First-principles data

evGW0 from r2SCAN gives orthorhombic Ba2Si5N8 (Pmn21, No. 31) an evGW0 direct band gap of 4.85 eV. Measurements on it find an optical gap of 4.0 eV (approximate, reflection spectra). evGW0 from r2SCAN predicts that NaNbS2 (P63/mmc) has an evGW0 direct band gap of 1.93 eV. evGW0 from r2SCAN predicts that AuInO2 (R-3m) has an evGW0 direct band gap of 2.85 eV. evGW0 from r2SCAN predicts that monoclinic Bi2Te3 (C2/m, No. 12) has an evGW0 direct band gap of 0.72 eV. As measured, Bi2Te3 (R-3m) has a smallest direct gap of 0.18 eV. evGW0 from r2SCAN gives hexagonal WN2 (P6422, No. 181) an evGW0 direct band gap of 1.83 eV. evGW0 from r2SCAN predicts that orthorhombic AgInS2 (Pna21, No. 33) has an evGW0 direct band gap of 1.81 eV. Experimentally, it has a band gap of 1.98 eV (300 K, polarized electroreflectance). evGW0 from r2SCAN predicts that rhombohedral MgIn2N2 (R-3m, No. 166) has an evGW0 direct band gap of 1.09 eV. evGW0 from r2SCAN predicts that normal spinel MgAl2O4 has an evGW0 direct band gap of 9.07 eV. evGW0 from r2SCAN predicts that rhombohedral NaInS2 (R-3m, No. 166) has an evGW0 direct band gap of 3.67 eV. evGW0 from r2SCAN predicts that chalcopyrite BeGeP2 has an evGW0 direct band gap of 2.17 eV. evGW0 from r2SCAN predicts that keatite (SiO2) (P43212, No. 96) has an evGW0 direct band gap of 10.00 eV. Measurements on SiO2 (P42/mnm) find an optical gap of 8.75 eV (single crystal, 290 K, optical absorption threshold). evGW0 from r2SCAN predicts that chalcopyrite AgGaTe2 has an evGW0 direct band gap of 1.53 eV. In experiments on it, the band gap is 1.31 eV (chalcopyrite, 300 K, direct).